Crystal & Symmetry & System & Theory & Average volume per atom [Å³/atom] & experimental value \\
\hline
Be1 Cd3 Se7 Zn3 & R3m & - & PET-OMAD-S (machine-learned potential) & 24.0 & - \\
Ge2 Ta1 Zr1 & R$\bar{3}$m & - & PET-OMat-S (machine-learned potential) & 19.3 & - \\
Ga5InAs6 & P3m1 & - & PBEsol & 23.9 & - \\
PbSi3C2Ge2 & Cmm2 & -3% uniaxial strain along [001] & r²SCAN & 16.6 & - \\
CuGaSe2 & I41/amd & - & LDA & 17.3 & CuGaSe2 (I-42d): volume = 21.76 Å³/atom (293 K, diffraction) \\
Pb7 S2 Se5 & Immm & - & PBE & 29.2 & - \\
S2 Zr1 & P2$_1$/c & +2.4% biaxial strain in the (001) plane & PBEsol & 20.4 & - \\
CuAu-ordered GaAs$_{0.5}$Sb$_{0.5}$ & - & - & r²SCAN & 25.7 & - \\
Bi1 Li3 S3 & R3c & - & r²SCAN & 20.0 & - \\
PtSnS2Se2 & P3m1 & - & MACE-MPA-0+D3(BJ) (machine-learned potential) & 22.3 & - \\
Al4 Ba1 & I4/mmm & +4.5% biaxial strain in the (001) plane & LDA & 23.6 & - \\
AuTe2I & Pmma & +1.2% biaxial strain in the (001) plane & PBE & 33.3 & unstrained AuTe2I (Pmma): volume = 30.24 Å³/atom (diffraction) \\